Computed values

Sn2GeS3 (space group P-3m1, trigonal) by PET-OMAD-S (machine-learned potential) -> K_0 63 GPa
Cr4NbN5 (space group Immm, orthorhombic) by PET-OMat-S (machine-learned potential) -> K_0 220 GPa
Mo (space group Im-3m) by SevenNet-0 (machine-learned potential) -> K_0 252 GPa [experiment: bulk modulus 272.5 GPa (300 K)]
NbN (space group Fm-3m, cubic), on the lattice of ZrN by SevenNet-l3i5 (machine-learned potential) -> K_0 217 GPa [experiment: unstrained NbN (Fm-3m): bulk modulus 292 GPa (single crystal, from measured single-crystal elastic constants)]